Within PBE+U, BiPFe2O6 [R3m] (spins ferromagnetic) is found to have a net magnetic moment of 1.00 μB/atom.
Within DFT (r2SCAN), Ga3PAsSb [Imm2, no. 44] is found to have a hole mass (harmonic mean over directions) of 0.122 m_e.
Sr2TiCoO6 [P4/mmm] was studied in DFT (PBEsol) (remark: doubtful: the k-mesh, or the interpolation on it, may be too coarse), where its net magnetic moment equals 0.16 μB/atom.
Within MACE-MPA-0+D3(BJ) (machine-learned potential), yttrium scandium nitride (YSc2N3) [P-3m1, no. 164] (biaxially strained by -0.8% in the (0001) plane) is found to have an energy relative to the unstrained cell of 2.129 meV/atom and a mean in-plane stress, positive in tension of -3.499 GPa.
Experimentally, MoB2 (P6/mmm) has a density of 7780 kg/m³ (AlB2 type) and a = 3.06, c = 3.12 Å (C32). Within DFT (r2SCAN), AlB2-type MoB2 is found to have a density of 7.432 g/cm³, a mean distance to the nearest neighbour of 1.966 Å, a lattice constant a of 3.020 Å, a lattice constant c of 3.325 Å and a mean distance from the Mo site to its 12 nearest neighbours of 2.409 Å.
SbNiO3 [P4mm, no. 99] (using the SbMnO3 cell parameters) was studied in rev-vdW-DF2, where its density of states within about 0.4 eV of the Fermi level equals 0.494 states/eV per atom and its largest spin moment on one atom equals 0.659 μB.
FeNbS2Se2 [P-6m2, no. 187] was studied in rVV10, where its density of states within about 0.2 eV of the Fermi level equals 0.708 states/eV per atom, its spin polarisation near the Fermi level equals -16.60 % and its largest spin moment on one atom equals 1.631 μB.
A 2D slab of indium gallium selenide (InGaSe2) was studied in DFT (PBE), where its mean electron effective mass equals 0.16 m_e.
Within DFT (PBE), tungsten ruthenium silicide (WRuSi) [P-62m, no. 189] is found to have a density of states at the Fermi level of 1.135 states/eV per atom.
tin silicide (Sn3Si5) [P-43m, no. 215] was studied in DFT (PBEsol) (remark: without LO-TO splitting), where its highest zone-center phonon frequency equals 424 cm-1.
zirconium titanium molybdenum silicide (ZrTi2MoSi8) [C222, no. 21] was studied in DFT (PBE), where its density of states within about 0.4 eV of the Fermi level equals 0.348 states/eV per atom.
cubic double perovskite Ba2BiTaO6 (uniaxial strain ∥ [111]: +3%) was studied in PET-MAD-S 1.6 (machine-learned potential), where its energy relative to the unstrained cell equals 4.435 meV/atom and its uniaxial stress, positive in tension equals 2.880 GPa.
Ge3N4 [P31c] (+3.6% uniaxial strain along [0001]) was studied in HSE06@PBE, where its theoretical band gap equals 3.62 eV.
Within rVV10, TiSi2O6 [C2, no. 5] (remark: doubtful) is found to have a mean electron effective mass of 8.05 m_e.
Within GLLB-SC, Ga3PAs2 [Cc] is found to have a theoretical band gap of 1.65 eV.
TiNbAl2 [Fm-3m] was studied in MACE-MPA-0 (machine-learned potential), where its formation energy equals -0.15 eV/atom.
Within MACE-MPA-0 (machine-learned potential), a 2D slab of tungsten molybdenum telluride (WMoTe4) is found to have a mean in-plane Young's modulus of the sheet of 70.23 N/m.
Within DFT-LDA, the Ni-Ag-Sn compound Ni3Ag3Sn2 [Pm, no. 6] (biaxially strained by +2% in the (001) plane) is found to have a theoretical band gap of 0.00 eV.
magnesium zinc telluride (MgZn2Te3) [P-4m2, no. 115] (shear strain of +6.75% between the [100] and [001] directions) was studied in DFT (PBEsol), where its mean distance to the nearest neighbour equals 2.655 Å, its shortest distance from Mg to its first shell of neighbours equals 2.746 Å and its longest distance from Mg to its first shell of neighbours equals 2.798 Å.
Within MACE-MPA-0 (machine-learned potential), Ga4AlSb5 [I-4] is found to have a shear modulus (Hill average) of 25.57 GPa, a Young's modulus (Hill average) of 65.57 GPa, an elastic constant C11 of 78.15 GPa, an elastic constant C12 of 32.56 GPa, an elastic constant C13 of 39.72 GPa and an elastic constant C33 of 70.84 GPa.
As measured, SrZrO3 (Pnma) has a volume of 13.79 Å³/atom (diffraction). Within DFT (PBEsol), cubic SrZrO3 is found to have a volume of 14.0 Å³/atom.
Within DFT (PBE), indium aluminum nitride (In2AlN3) [P-3m1, no. 164] (at 4 GPa) is found to have a lowest optical phonon at the zone centre (negative if imaginary) of 113.4 cm⁻¹.
Experiment gives Zn0.5Mn0.5Se (alloy) a bulk modulus of 55 GPa (ultrasonic). Within PET-OMat-S (machine-learned potential), manganese zinc selenide (MnZnSe2) [C2/m, no. 12] is found to have a bulk modulus of 65 GPa.
magnesium cadmium zinc sulfide (MgCd2ZnS4) [R3m, no. 160] was studied in DFT (PBEsol), where its lowest optical phonon at the zone centre (negative if imaginary) equals 33.68 cm⁻¹.